Computed values

1. HfZnCu2Se4 (space group I-4, No. 82), point defect Al_Zn, 1 out of 4: PBEsol calculated widest gap near the Fermi level 1.060 eV, calculated gap between filled and empty levels 0.000 eV
2. Li2BaGeS4 (space group I-42m, No. 121): HSE06@PBE calculated widest gap near the Fermi level 3.205 eV, calculated gap between filled and empty levels 3.205 eV; vs experimental value: band gap = 3.66 eV (powder)
3. ordered CdSe0.5Te0.5 (space group P-4m2, No. 115): mBJ calculated widest gap near the Fermi level 1.572 eV, calculated gap between filled and empty levels 1.572 eV
4. In2Sc2YN5 (space group C2/m, No. 12), neutral point defect In_Sc, 30 atoms/cell: HSE06 calculated widest gap near the Fermi level 2.958 eV, calculated gap between filled and empty levels 2.958 eV